* orthorhombic nickel germanide: PBE volume per atom 13.7 Å³ per atom; vs observed: volume 13.40 Å³/atom (diffraction)
* NbTaAl2S8 (C2), ε_biax = -3% in the (001) plane: PBEsol (remark: doubtful) harmonic mean of the directional hole effective masses 0.975 mₑ
* TaTiBa2O6 (P4/mmm), uniaxial [001] strain of +0.8%: revPBE calculated band-gap energy 0.00 eV
* InAlNa2Si4O12 (C2), ε_biax = +2.4% in the (001) plane: PET-MAD-S 1.6 (machine-learned potential) E_strain 8.035 meV per atom, average in-plane normal stress (+ tensile, − compressive) 4.562 GPa